First-principles data

tetragonal Eu2STe [P4/mmm]; PBEsol; magnetic moment: 3.48 μB/atom
trigonal Fe3CoPdMn [P3m1]; LDA; magnetic moment: 1.63 μB/atom
monoclinic Mn2CoS2O4 [Cm], under uniaxial strain of +0.8% in the [010] direction; HSE06; magnetic moment: 0.58 μB/atom
VS3 [P-1]; HSE06+D3(BJ); magnetic moment: 0.00 μB/atom
TaCo4Ge5 [P4/mmm]; r²SCAN; magnetic moment: 0.36 μB/atom
rhombohedral TiRhCoGe [R3m]; PBEsol; magnetic moment: 0.00 μB/atom
Mn2Ge [P63/mmc], +1.5% biaxial strain in the (0001) plane; MS2; magnetic moment: 1.25 μB/atom
trigonal HfMnCrO6 [P312], lattice parameters set to TiMnCrO6 values; HSE06; magnetic moment: 0.56 μB/atom
FeB-type manganese monoboride [Pnma], ε_biax = +0.75% in the (010) plane; r2SCAN-L; magnetic moment: 1.00 μB/atom [lab value: unstrained MnB (Pnma): saturation moment per atom = 0.96 μB (0 K)]
tetragonal Pt4NiCu3 [P4/mmm], under uniaxial strain of +1.5% in the [100] direction; PBEsol; magnetic moment: 0.19 μB/atom
MnW3Co8 [P-4m2], on the lattice of NbW3Co8; r²SCAN; magnetic moment: 1.51 μB/atom
cubic NbNi7 [Fm-3m]; LDA; magnetic moment: 0.00 μB/atom
monoclinic FeCo3B4 [Pm]; r²SCAN; magnetic moment: 0.12 μB/atom
Ba2CoPO6 [Fm-3m], spins alternating (001) planes; HSE06; magnetic moment: 0.00 μB/atom
tetragonal Li2SrCrO4 [I-42m]; HSE06; magnetic moment: 0.25 μB/atom
tetragonal Fe4Pt [I4/m]; MS2; magnetic moment: 2.24 μB/atom
Ti2Nb2CrN5 [R-3m], R-3m order with 29% unlike pairs; HSE06; magnetic moment: 0.25 μB/atom
trigonal Na2MnF6 [P-31m], magnetic ordering: ferromagnetic; LDA; magnetic moment: 0.33 μB/atom
tetragonal FeRh4In5 [P4/mmm], lattice parameters set to FeCo4In5 values; PBEsol (remark: doubtful); magnetic moment: 0.01 μB/atom
Mn2IrRu2PtAl2 [P-4m2]; HSE06; magnetic moment: 0.96 μB/atom
LiCa2RuO6 [I4/m]; AM05; magnetic moment: 0.07 μB/atom
rhombohedral FeCoPt5 [R3m]; PBEsol; magnetic moment: 0.89 μB/atom
cubic ScHfIrCo [F-43m], ε_biax = -2% in the (110) plane; vdW-DF; magnetic moment: 0.18 μB/atom
tetragonal MnPd5As [P4/mmm], ε_biax = -1% in the (001) plane; PBEsol (remark: not the ground state); magnetic moment: 0.00 μB/atom
trigonal Fe3Co3Ni4 [P3m1]; LDA; magnetic moment: 1.28 μB/atom [lab value: Fe3Co3Ni4 (alloy, Fm-3m): saturation moment per atom = 1.459 μB (saturation magnetisation from 60-300 K extrapolated to 0 K)]
monoclinic YFeIn [C2/m]; PBEsol; magnetic moment: 0.15 μB/atom
2H delafossite cuprous chromite, ++−− spin pattern; DD-PBE0; magnetic moment: 0.00 μB/atom
tetragonal CaMnAsH [P4/nmm]; PBEsol+SOC; magnetic moment: 0.41 μB/atom
tetragonal MnFe2PtNi2 [P4mm], ε_biax = +2% in the (001) plane; PBEsol (remark: doubtful); magnetic moment: 0.00 μB/atom
L10 FeNi [P4/mmm], under uniaxial strain of +2.4% in the [001] direction; r²SCAN; magnetic moment: 1.70 μB/atom [lab value: unstrained Fe0.5Ni0.5 (alloy, Fm-3m): saturation moment per atom = 1.65 μB (magnetisation)]
rhombohedral Mn2Ni3 [R-3m], ε_biax = -3.6% in the (10-10) plane, all other strains zero; SOGGA11 (remark: doubtful); magnetic moment: 0.17 μB/atom
tetragonal Na2ScRuO6 [P4/mmm], P4/mmm configuration, 67% heteroatomic pairs; r²SCAN; magnetic moment: 0.09 μB/atom